Computed values

Task: estimate the LDA result for Mg2TiGeO6 (space group R3) (-3% biaxial strain in the (0001) plane).
Answer: unit cell dimension a 4.824 Å, cell parameter along the c axis 13.91 Å, ρ 4.710 g/cc, ⟨dNN⟩ 1.863 Å, min. Mg–1NN distance 1.976 Å and longest Mg–X distance (X = first-shell neighbor) 2.117 Å

Experimentally, HfN (Fm-3m) has a formation enthalpy of -373.6 kJ/mol (298 K, Kubaschewski thermochemical tables).
Task: estimate the revTPSS result for rock-salt HfN (space group Fm-3m).
Answer: formation energy per atom -1.86 eV/atom

Q: What does Stillinger-Weber (force field) give for Hg5Se4Te (space group I-4m2) (+0.5% uniaxial strain along [100])?
A: The cell volume per atom is 29.2 Å^3/atom.

Task: estimate the rSCAN result for BAlAsSb (space group P3m1).
Answer: formation energy per atom 0.29 eV/atom